Computed values

At the MACE-MPA-0 (machine-learned potential) level, trigonal CoAgAl2 (P3m1) shows a compression modulus of 109 GPa.
According to DFT (LDA), orthorhombic SrHfMn2Ga10 (Pmmm) ((001) in-plane biaxial strain of +1.2%) has an average volume per atom of 16.8 Å³ per atom.
At the DFT (LDA) level, trigonal Co7Ge2Si2 (P3m1) shows a magnetic moment per atom of 0.10 μ_B/atom.
According to r2SCAN+D4, 2H-cadmium(II) iodide (P-3m1) (remark: doubtful: it includes the strain energy of another functional's geometry) has a ΔE_f of -0.94 eV atom⁻¹. When CdI2 (P-3m1) is measured, the formation enthalpy is -203 kJ/mol (CdI2 type).
According to SevenNet-l3i5 (machine-learned potential), tetragonal Mg4InNbO8 (I-4) has a compression modulus of 81 GPa.
According to AM05, rhombohedral PbCdSeTe (R3m) has a ΔE_f of -0.43 eV atom⁻¹.
According to optB86b-vdW, GaAlO3 (R-3) (remark: doubtful: it includes the strain energy of another functional's geometry) has a ΔE_f of -2.67 eV atom⁻¹.
According to AM05, a free-standing 2D crystal of Zr3Cl4F2 has a hole effective mass (harmonic mean over directions) of 0.492 m_e.
At the vdW-DF-cx level, monoclinic Cd4P6ICl (C2) shows an average volume per atom of 22.6 Å³ per atom.
At the PBE+D3(BJ) level, 1T-titanium(IV) telluride shows a lattice constant a of 3.696 angstrom, a c of 6.370 angstrom, a calculated density of 6.677 g/cm³, a mean nearest-neighbor separation of 2.748 angstrom, a shortest bond length from Ti to its first coordination sphere of 2.748 angstrom and a longest Ti–neighbour distance in the first coordination sphere of 2.748 angstrom. Experiment gives it a = 3.777, c = 6.498 Å (diffraction structure refinement) and a density of 6.26 g/cm³ (CdI2 type, X-ray diffraction).
According to HSEsol, cubic GeTe (Fm-3m) has a calculated E_g^dir of 0.354 eV.
According to DFT (PBEsol), rhombohedral ScInGaAlO6 (R3) ((0001) in-plane biaxial strain of -1.5%) has an average volume per atom of 10.4 Å³ per atom.
According to PBE0, rhombohedral BiTaC2 (R3m) has a calculated band gap of 1.83 eV.
According to PW91, FeZn13 (C2/m) has an average volume per atom of 13.9 Å³ per atom. Measurements on it find a volume of 14.66 Å³/atom (293 K, diffraction).
According to SevenNet-0 (machine-learned potential), monoclinic CdZn3O4 (Cm) has a ΔE_f of -1.34 eV atom⁻¹.
According to DFT (PBE), orthorhombic silver nickel oxide (Cmcm) has a magnetic moment per atom of 0.00 μ_B/atom.
According to DFT (PBEsol), corundum-type Mg4Ta2O9 ((11-20) in-plane biaxial strain of -1.5%) has a total energy per atom referenced to zero strain of 4.931 meV per atom and a mean in-plane stress σ_∥ (positive = tensile) of -4.528 GPa.
According to DFT (r2SCAN), purple plague (AuAl2) (uniaxial [111] strain of -0.5%) (remark: without LO-TO splitting) has a maximum zone-center phonon frequency (no LO-TO splitting) of 266 cm⁻¹.
According to DFT (PBEsol), tetragonal Lu2AsPO8 (I-4m2) (+1.6% biaxial (100) strain at constant perpendicular cell length) (remark: doubtful) has a total energy per atom referenced to zero strain of 7.097 meV per atom.
At the DFT (PBE) level, tetragonal CaOsO3 (I4/mcm) shows a lattice constant a of 5.612 angstrom, a c of 7.650 angstrom, a calculated density of 7.673 g/cm³ and a mean nearest-neighbor separation of 2.066 angstrom.
According to SevenNet-l3i5+D3(BJ) (machine-learned potential), orthorhombic hafnium zirconate (Cmmm) (shear strain of +4.5% between the [100] and [010] directions) (remark: without LO-TO splitting) has a maximum zone-center phonon frequency (no LO-TO splitting) of 774 cm⁻¹.
According to DFT (PBEsol), TiTaMoCo9 (P4mm) has a ΔE_f of -0.22 eV atom⁻¹.
At the PET-MAD-S 1.6 (machine-learned potential) level, monoclinic Ge4SSeTe2 (Pm) shows a wavenumber of the lowest-lying optical phonon at the Brillouin zone centre (negative if imaginary) of 33.77 cm⁻¹.
At the DFT (PBEsol) level, MoNi3 (Pmmn) (on the lattice of TaNi3) shows a mean nearest-neighbor separation of 2.518 angstrom and a ⟨d_NN⟩ (Mo site, 12-fold coordination) of 2.564 angstrom.
At the PET-OMat-S (machine-learned potential) level, orthorhombic PtNiCu2Al4 (Pmmm) shows an average volume per atom of 13.4 Å³ per atom.
At the DFT (PBEsol) level, tetragonal Gd2AuSn4 (P-4m2) (+2.4% strain along the [100] axis, no transverse cell relaxation) shows a magnetic moment per atom of 2.01 μ_B/atom.
At the PET-OMat-S (machine-learned potential) level, rhombohedral CrMnO3 (R3) shows an elastic stiffness coefficient c44 of 97.07 GPa, a Poisson's ratio (Hill) of 0.286, an aggregate compressional wave velocity V_P of 7.735 km/s, an isotropic aggregate V_S of 4.235 km/s and a Debye temperature (elastic) of 641.3 K.
At the DFT (PBE) level, tetragonal lutetium orthotantalate (P-4m2) shows a ΔE_f of -3.03 eV atom⁻¹.
At the DFT (PBE) level, tetragonal lead titanium oxide (I4/mcm) (P = 16 GPa) shows an average volume per atom of 11.6 Å³ per atom. As measured, PbTiO3 (P4mm) at ambient pressure has a volume of 12.63 Å³/atom (diffraction).
According to DFT (PBE), cubic Hf3TiO8 (P-43m) (remark: doubtful: it includes the strain energy of another functional's geometry) has a ΔE_f of -3.42 eV atom⁻¹.
According to MACE-MPA-0 (machine-learned potential), trigonal titania (P3121) (+1.6% strain along the [1-100] axis, no transverse cell relaxation) has a total energy per atom referenced to zero strain of 0.899 meV per atom and a longitudinal stress in uniaxial tension (+) or compression (−) of 0.910 GPa.
According to PBE+D3(BJ), trigonal Mo2Se3Te (P3m1) ((0001) in-plane biaxial strain of -2%) has a calculated band gap of 0.64 eV. In the lab, Mo2Se3Te (alloy, P63/mmc) shows an optical gap of 1.42 eV (1 layer, photoluminescence peak).